First-principles data

Q: What does LAK give for ordered LaSn0.5Ge0.5 in #6 (remark: doubtful: it includes the strain energy of another functional's geometry)?
A: The mixing enthalpy with respect to Cmcm LaSn and Cmcm LaGe is 23.18 meV/atom.

Q: What does r2SCAN+rVV10 give for CdY2PbO6 in R3?
A: The electron effective mass m* is 0.45 m_e.

Q: What does LDA give for Ti3TeSe5 in #157?
A: The near-Fermi-level density of states (DOS, window half-width ≈ 0.4 eV) is 0.417 states/eV per atom.

Q: What does HSE give for LaSn2 in I41/amd?
A: The computed VBM–CBM gap is 0.00 eV.

Task: estimate the HISS result for LiFe2Si in #225 (remark: doubtful).
Answer: C11 80.81 GPa, C12 119.2 GPa and C44 104.7 GPa

Experiment gives GaAs (F-43m) a highest zone-centre phonon of 269 cm⁻¹ (far-infrared ellipsometry).
Task: estimate the GFN1-xTB (tight binding) result for SC16 gallium(III) arsenide (remark: without LO-TO splitting).
Answer: highest phonon wavenumber at q = 0 (without LO–TO splitting) 230 cm⁻¹

Task: estimate the GGA-PBEsol result for In2GaAs2Sb in #8.
Answer: formation energy -0.16 eV atom⁻¹

Task: estimate the LDA (VWN) result for AuCu3Hg4 in #123.
Answer: computed VBM–CBM gap 0.00 eV

Task: estimate the GGA-PBEsol result for Ta2O5 (tantalum(V) oxide) in #65 (+1.2% [100]/[010] shear strain).
Answer: mean nearest-neighbour (NN) spacing 1.934 Å, smallest first-neighbour distance of tantalum 1.903 Å and longest Ta–neighbour distance in the first coordination sphere 2.194 Å

Q: What does r²SCAN give for TaCoGe in P4/nmm?
A: The near-Fermi-level density of states (DOS, window half-width ≈ 0.2 eV) is 0.367 states/eV per atom.

Q: What does r²SCAN give for CaCu2GaSi in #107?
A: The e-ph resistivity at 300 K (I ∥ ab) is 16.78 μΩ·cm, the c-axis resistivity due to electron-phonon scattering at 300 K is 10.74 μΩ·cm, the electron-phonon coupling constant λ is 0.463 and the electron MFP at 300 K is 8.111 nm.

Q: What does r²SCAN give for ordered LiIn0.5Al0.5Se1.5S0.5 in #1?
A: The static dielectric constant κ is 7.6.

Task: estimate the AM05 result for La2OCl in #166.
Answer: V/N 20.1 Å^3/atom

Task: estimate the optB88-vdW result for Pd2In3 in #164 (uniaxial strain ε = +2.4% along [0001]).
Answer: V/N 20.8 Å^3/atom

Q: What does PET-OMat-S (machine-learned potential) give for NiCuAl2 in R3m?
A: The frequency of the lowest Γ-point optical mode (negative values denote imaginary frequencies) is 104.1 cm⁻¹.

Task: estimate the BLYP result for Nb2VMo in Fm-3m (remark: without LO-TO splitting).
Answer: highest phonon wavenumber at q = 0 (without LO–TO splitting) 228 cm⁻¹

Task: estimate the r²SCAN result for PoGa2S4 in #87 (biaxially strained by +3.6% in the (001) plane, cell otherwise fixed).
Answer: static dielectric constant κ 13.2

Task: estimate the r²SCAN result for Ir2AlSi in Fm-3m.
Answer: frequency of the lowest Γ-point optical mode (negative values denote imaginary frequencies) 115.4 cm⁻¹

Q: What does HSE give for Rb2TeO4 (rubidium tellurate) in #139 (remark: doubtful: two programs disagree under PBEsol)?
A: The computed minimum direct band gap is 3.750 eV.

Task: estimate the r²SCAN result for ordered Sc0.5In0.5N in #141.
Answer: electron effective mass m* 0.22 m_e

Q: What does GGA-PBEsol give for V3Re5 in P4/mmm?
A: The near-Fermi-level density of states (DOS, window half-width ≈ 0.2 eV) is 0.796 states/eV per atom, the G_VRH is 151.0 GPa, the E_Hill is 392.4 GPa, the C11 is 521.5 GPa, the C12 is 217.9 GPa and the C13 is 232.0 GPa.

Q: What does vdW-DF-cx give for BaTiF6 (barium fluorotitanate) in #225?
A: The frequency of the lowest Γ-point optical mode (negative values denote imaginary frequencies) is -46.93 cm⁻¹.

Task: estimate the optB88-vdW result for RbCdIrBr4Cl2 in #5 (biaxially strained by +3.6% in the (100) plane, cell otherwise fixed).
Answer: energy relative to the unstrained structure 10.01 meV/atom and direction-averaged in-plane stress σip (positive for tension) 1.236 GPa

Task: estimate the LDA result for NiAg3 in #47.
Answer: near-Fermi-level density of states (DOS, window half-width ≈ 0.2 eV) 0.466 states/eV per atom and avg. Fermi velocity vF 5.306 10⁵ m/s

Task: estimate the HSE result for HfTi2GeO8 in P2/m.
Answer: computed minimum direct band gap 3.429 eV

Q: What does r2SCAN+SOC give for V6CN5 in P-3m1?
A: The near-Fermi-level density of states (DOS, window half-width ≈ 0.4 eV) is 0.774 states/eV per atom.

Q: What does PBE0 give for MgCdHg2Se4 in I-42m (remark: without LO-TO splitting)?
A: The highest phonon wavenumber at q = 0 (without LO–TO splitting) is 271 cm⁻¹.

Q: What does HISS give for TaAu2 in #139?
A: The near-Fermi-level density of states (DOS, window half-width ≈ 0.2 eV) is 0.459 states/eV per atom and the avg. Fermi velocity vF is 5.397 10⁵ m/s.

Task: estimate the PET-OMat-S (machine-learned potential) result for InGaSc4N6 in #8 (remark: without LO-TO splitting).
Answer: highest phonon wavenumber at q = 0 (without LO–TO splitting) 658 cm⁻¹

Q: What does r²SCAN give for RbCd4P2Bi in R-3m (remark: without LO-TO splitting)?
A: The highest phonon wavenumber at q = 0 (without LO–TO splitting) is 263 cm⁻¹.

Q: What does CAM-B3LYP give for B2AsSb in #115?
A: The computed VBM–CBM gap is 4.15 eV.

Q: What does HSE give for Ag3VS3Se in #160?
A: The computed minimum direct band gap is 1.879 eV.